DFT results

rhombohedral ZrSe₂ (space group R3̄m, No. 166), 2D form, thickness of 3 layers by r2SCAN+D3(BJ) -> calculated band gap 0.66 eV; vs experiment: ZrSe2 (P-3m1): band gap 1.1 eV (film, doped, 1 layer, 300 K, ARPES)
trigonal Al₂InB₃P₃Sb₃ (space group P31m, No. 157) by HSE -> calculated band gap 1.23 eV
cubic LiHfRhPb (space group F4̄3m, No. 216) by HSE -> calculated band gap 1.61 eV
NbGe, (001) film, about 10 Å thick, with Mn for the outermost Nb by HSE12s -> calculated band gap 0.00 eV
monoclinic Sc₆AlN₇ (space group C2/m, No. 12) by HSE -> calculated band gap 1.17 eV
hexagonal TiAl₂ (space group P6₃/mmc, No. 194) by HSEsol -> calculated band gap 0.00 eV
PdNiSn, thin film exposing the (010) face, ca. 9 Å thick, in the ordered crystal's own setting, outermost Pd sites occupied by Au by GGA-PBEsol -> calculated band gap 0.00 eV
InAl4AsSb4 (space group R3m), (11-20) surface, 8.7 Å film by HISS -> calculated band gap 1.60 eV
orthorhombic BaSnS₃ (space group Pnma, No. 62) by r²SCAN -> calculated band gap 1.19 eV
monoclinic CdZn₃SeTe₃ (space group Cm, No. 8) by HSE -> calculated band gap 1.76 eV
rhombohedral SrMgPdAg (112̄0) surface (space group R3m, No. 160), 11.5-Å-thick slab by HSE -> calculated band gap 0.00 eV
TaMo4Se10 (space group P1), sheet, 1 layer by MS1 -> calculated band gap 0.00 eV
orthorhombic Au₃Ga₂Al (001) surface (space group Pmmn, No. 59), 5.2-Å-thick slab by N12 -> calculated band gap 0.00 eV
Au2AgZn (space group R-3m), (11-20) surface, 7.2 Å film by HSE -> calculated band gap 0.00 eV
tetragonal NaAlI₄ (100) surface (space group I4̄, No. 82), 17.8-Å-thick slab by r2SCAN+rVV10 -> calculated band gap 4.36 eV
Co2B (space group I4/mcm), (100) surface, 9.8 Å film by GGA-PBEsol -> calculated band gap 0.00 eV; vs experiment: bulk Co2B (I4/mcm): band gap 0 eV (a metal, no gap)
monoclinic Ba₂ThAg₂Se₅ (010) surface (space group C2/m, No. 12), 6.5-Å-thick slab by HISS -> calculated band gap 1.92 eV
Sc3Rh (space group Pnma), (110) surface, 7.8 Å film by r2SCAN+D3(BJ) -> calculated band gap 0.00 eV; vs experiment: bulk Sc3Rh (phase not stated): band gap 0 eV (a metal, no gap)
rhombohedral YNiCuZn (112̄0) surface (space group R3m, No. 160), 6.2-Å-thick slab by HSE -> calculated band gap 0.00 eV
tetragonal Al₂MoO₆ (space group P4₂/mnm, No. 136) by GGA-PBEsol -> calculated band gap 0.84 eV
tetragonal SnTe₃ (001) surface (space group P4/nmm, No. 129), 12.9-Å-thick slab by HSE -> calculated band gap 0.00 eV
Gd2S3-type Sc₂O₃ (space group Pnma, No. 62) by HSE -> calculated band gap 4.04 eV; vs experiment: Sc2O3 (cubic, Ia-3): band gap 6.0 eV
trigonal SrAu₂AgZn₂ (101̄0) surface (space group P3̄m1, No. 164), 7.7-Å-thick slab by LDA -> calculated band gap 0.00 eV
tetragonal ZrIr₂ (001) surface (space group I4₁/amd, No. 141), 18.5-Å-thick slab by HISS -> calculated band gap 0.00 eV; vs experiment: bulk ZrIr2 (Laves, Fd-3m): band gap 0 eV (a metal, no gap)
Ru2RhCoAl4 (space group R3m), (11-20) surface, 8.3 Å film by GGA-PBEsol -> calculated band gap 0.00 eV
orthorhombic RbSnCl₃ (010) surface (space group Amm2, No. 38), 7.6-Å-thick slab by HSE (remark: doubtful: the cells may differ in a second way, such as a distortion that only some of them made, so their differences needn't come from the stated change) -> calculated band gap 3.65 eV
hexagonal ScGaO₃ (space group P6₃/mmc, No. 194) by HSE -> calculated band gap 4.70 eV
rhombohedral WSiC₂ (112̄0) surface (space group R3m, No. 160), 7.7-Å-thick slab by LDA -> calculated band gap 0.00 eV
PdNi3GeSi (space group P3m1), (11-20) surface, 7.9 Å film by HSE -> calculated band gap 0.00 eV
orthorhombic Ga₃Al₂P₄Sb (space group Imm2, No. 44) by HSE -> calculated band gap 1.46 eV
WMo2O8 (space group P-3m1) by HSE -> calculated band gap 0.00 eV
trigonal LaCuS₂ (112̄0) surface (space group P3m1, No. 156), 10.1-Å-thick slab by HSE -> calculated band gap 2.57 eV